DFT results

YCdPb (space group I4/mmm) by PBEsol -> phonon-limited resistivity at 300 K 20 μΩ cm
YThS2 (space group P4/mmm) by PBEsol -> phonon-limited resistivity at 300 K 13 μΩ cm
Zr2SnSb3 (space group P-4m2, tetragonal) by PBEsol -> phonon-limited resistivity at 300 K 36 μΩ cm
PdRhO2 delafossite by PBEsol -> phonon-limited resistivity at 300 K 10 μΩ cm; vs experiment: resistivity 10 μΩ cm (in the basal plane, 300 K, ion-beam-patterned bar)
ScZnGa2 (space group P4/mmm, tetragonal) by PBEsol -> phonon-limited resistivity at 300 K 9 μΩ cm
RbCo2P2 (space group I4/mmm, tetragonal) by r²SCAN -> phonon-limited resistivity at 300 K 18 μΩ cm
LiIr (space group P-6m2, hexagonal) by r²SCAN -> phonon-limited resistivity at 300 K 10 μΩ cm
Nb2Ga2C (space group R-3m, rhombohedral) by PBEsol -> phonon-limited resistivity at 300 K 54 μΩ cm
KGa2Al2 (space group I4/mmm) by r²SCAN -> phonon-limited resistivity at 300 K 14 μΩ cm
CaLa2Si2Te2 (space group P-3m1, trigonal) by r²SCAN -> phonon-limited resistivity at 300 K 54 μΩ cm
KBe2Sb2 (space group I4/mmm, tetragonal) by PBEsol -> phonon-limited resistivity at 300 K 33 μΩ cm
Ti2MnBe (space group Fm-3m, cubic) by r²SCAN -> phonon-limited resistivity at 300 K 28 μΩ cm
Y2Ni2In (space group Cmmm, orthorhombic) by r²SCAN -> phonon-limited resistivity at 300 K 18 μΩ cm
Ti4AlGeC2 (space group P-6m2, hexagonal) by PBEsol -> phonon-limited resistivity at 300 K 17 μΩ cm
UHf3C4 (space group I4/mmm, tetragonal) by PBEsol -> phonon-limited resistivity at 300 K 16 μΩ cm
CaAl4 (space group I4/mmm, tetragonal) by r²SCAN -> phonon-limited resistivity at 300 K 23 μΩ cm
Ni3CdSnS2 (space group R-3m, rhombohedral) by PBEsol -> phonon-limited resistivity at 300 K 37 μΩ cm
Li2ReRu2Ir3 (space group P-6m2, hexagonal) by r²SCAN -> phonon-limited resistivity at 300 K 17 μΩ cm
Y3PbN (space group Pm-3m, cubic) by PBEsol -> phonon-limited resistivity at 300 K 37 μΩ cm
Na3Ir4Sb4 (space group I-43m, cubic) by PBEsol -> phonon-limited resistivity at 300 K 52 μΩ cm
BaRh2P2 (space group I4/mmm, tetragonal) by r²SCAN -> phonon-limited resistivity at 300 K 36 μΩ cm
TaSb (space group P-6m2, hexagonal) by r²SCAN -> phonon-limited resistivity at 300 K 30 μΩ cm
SrPd2As2 (space group I4/mmm, tetragonal) by PBEsol -> phonon-limited resistivity at 300 K 28 μΩ cm; vs experiment: resistivity 20 μΩ cm (in the basal plane, 300 K, four-probe ac)
LaRhSi3 (space group I4mm, tetragonal) by r²SCAN -> phonon-limited resistivity at 300 K 30 μΩ cm
LaNi2Si2 (space group I4/mmm, tetragonal) by r²SCAN -> phonon-limited resistivity at 300 K 26 μΩ cm
ThCu2Si2 (space group I4/mmm) by r²SCAN -> phonon-limited resistivity at 300 K 25 μΩ cm
Zr2SiAs3 (space group P-4m2, tetragonal) by r²SCAN -> phonon-limited resistivity at 300 K 31 μΩ cm
YScTe2 (space group P-3m1) by r²SCAN -> phonon-limited resistivity at 300 K 45 μΩ cm
CoCuBe2 (space group P4/mmm) by r²SCAN -> phonon-limited resistivity at 300 K 6 μΩ cm
cubic Laves phase yttrium dialuminide by PBEsol -> phonon-limited resistivity at 300 K 35 μΩ cm
ScZrP2 (space group P4/mmm, tetragonal) by r²SCAN -> phonon-limited resistivity at 300 K 19 μΩ cm
YbAlSi (space group I41md, tetragonal) by r²SCAN -> phonon-limited resistivity at 300 K 26 μΩ cm